HfZrTi2S8, substitutional Sn impurity at the Ti site in a sheet, 1 of 6 replaced / optB88-vdW / VBM depth below vacuum 6.48 eV
(001)-oriented Mg4Y3Cu2 surface (C2/m, no. 12), d_slab = 7.6 Å / DFT-LDA / vacuum work function 3.34 eV
RhP3 (Im-3), neutral P-on-Rh antisite, 32-atom cell, Rh-rich / r2SCAN+SOC (remark: doubtful: it includes the strain energy of another functional's geometry) / formation energy E_f 5.07 eV
bcc elemental tantalum, substitutional Na, 1 of 32 replaced / r²SCAN / unit-cell parameter a 3.313 Å / mean distance between the dopant and its 8 nearest neighbours 2.899 Å / lattice volume change on a per-atom basis 0.313 %
Ta2Pd (P4/nmm, no. 129), neutral missing Ta atom (next to 1 Pd and 13 Ta), 24-atom simulation cell / r2SCAN+SOC / density of states within about 0.4 eV of the Fermi energy 0.767 states/eV per atom
(100)-oriented AgZn2AlSe4 surface (I-42m, no. 121), d_slab = 11.5 Å / r²SCAN / VBM depth below vacuum 6.00 eV
Sn2Ge2TeSe3 (Cm, no. 8) / r²SCAN / V/N 27.0 Å³ per atom
Ti5As3 (P6_3/mcm, no. 193), neutral missing Ti atom (5-fold site), 32-atom simulation cell, Ti-rich chemical potentials / PET-OMat-S (machine-learned potential) / formation energy E_f 1.48 eV
AlIn3Ge4O14 (R-3m, no. 166) / HSE / V/N 10.1 Å³ per atom
Ti4N2PSb (P-6m2), O substituting for P, 1 in 4 / HSE (remark: doubtful: it includes the strain energy of another functional's geometry) / ΔE_sub -1.48 eV
Co7Cu3 (Amm2, no. 38) / PET-OMat-S (machine-learned potential) / formation enthalpy 0.09 eV/atom
Mo2SSe2Te, substitutional P impurity at the Se site (site 2 of 2) in a sheet, 1 of 12 replaced / GGA-PBEsol / ΔE_sub 1.47 eV
zinc silicon diphosphide (C2, no. 5) / MACE-MPA-0 (machine-learned potential) / shear modulus (VRH average) 39.70 GPa / E_Hill 103.5 GPa / elastic constant C11 138.6 GPa / elastic constant C12 49.92 GPa / elastic constant C13 71.23 GPa / elastic constant C33 130.0 GPa
Ba2V3O9 (P21), Ti substituting for V (site 3 of 3), 1 in 6 / HSE / unit-cell parameter a 8.487 Å / b 5.884 Å / lattice parameter c 9.388 Å / d_avg (doped site to nearest atom) 1.732 Å / lattice volume change on a per-atom basis 0.695 %
NbW2Mo (Fm-3m), Ta substituting for Nb, 25% Ta / DFT-LDA / density of states within about 0.4 eV of the Fermi energy 0.426 states/eV per atom
Sr2PdAl (R3m, no. 160), neutral missing Pd atom, 28-atom simulation cell / HSE / density of states within about 0.4 eV of the Fermi energy 0.725 states/eV per atom
Zn2HfO4 (Imma, no. 74), neutral missing Hf atom, 28-atom supercell, elemental reference states / r²SCAN / formation energy E_f 15.79 eV
CoPt2Cu4 (Immm) / GGA-PBEsol / compression modulus 206 GPa
Cs2MgBr2Cl2 (I4/mmm, no. 139) / revPBE0 / V/N 36.1 Å³ per atom
Ta2Fe3Sn (P6_3/mmc, no. 194), neutral missing Ta atom, 36-atom simulation cell / HISS / density of states within about 0.4 eV of the Fermi energy 0.455 states/eV per atom / spin polarization near E_F -4.68 % / total magnetic moment per cell 47.89 μ_B / highest spin moment of any atom 3.109 μ_B
CaMn2Bi2 (P2_1/m, no. 11) / optB88-vdW (remark: not the ground state) / density of states within about 0.4 eV of the Fermi energy 0.717 states/eV per atom / spin polarization near E_F -19.06 % / highest spin moment of any atom 3.773 μ_B; vs expt.: CaMn2Bi2 (trigonal CaAl2Si2-type, P-3m1): ordered moment = 3.85 μB (for Mn, neutron diffraction)
Mg3HgZn2Te6 (P3m1), neutral Te vacancy (site 3 of 6), 36-atom cell / RS-DDH / calculated largest energy gap near the Fermi level 1.461 eV / calculated energy separation between the highest filled and lowest empty states 1.461 eV
Y2TaNbN4O2 (Pm) / r²SCAN / formation enthalpy -2.16 eV/atom
(100)-oriented Ag8Ge surface (I4/mmm, no. 139), d_slab = 12.9 Å / r2SCAN+SOC / vacuum work function 4.11 eV